CaYIr4B4 (space group F222) by r2SCAN => mean atomic volume 14.6 Å³/atom
SI2O6 (space group C2/c) by r²SCAN+rVV10 => mean atomic volume 15.9 Å³/atom
V2ScB2C (space group No. 65) by r2SCAN => mean atomic volume 10.2 Å³/atom
AuBa2As (space group No. 225) by r2SCAN => mean atomic volume 31.8 Å³/atom
LaMn6SiO12 (space group R-3) by r2SCAN => mean atomic volume 10.2 Å³/atom
HfZnN2 (space group No. 156) by r²SCAN+rVV10 => mean atomic volume 11.9 Å³/atom
FeY2NaO6 (space group No. 14) by PBE => mean atomic volume 11.7 Å³/atom
VYO3 (space group No. 62) by r2SCAN => mean atomic volume 11.2 Å³/atom [lab value: volume 11.14 Å³/atom (diffraction)]
fergusonite NbLuO4 by r²SCANh => mean atomic volume 11.8 Å³/atom
Cu2ZnSiS4 (space group Pmn21) by r²SCAN+rVV10 => mean atomic volume 17.7 Å³/atom [lab value: volume 18.26 Å³/atom (296 K, diffraction)]
Ni3Cs4F10 (space group No. 64) by r²SCAN+U => mean atomic volume 17.9 Å³/atom [lab value: volume 18.05 Å³/atom (293 K, diffraction)]
NaCsCl2 (space group No. 70) by PBE => mean atomic volume 36.5 Å³/atom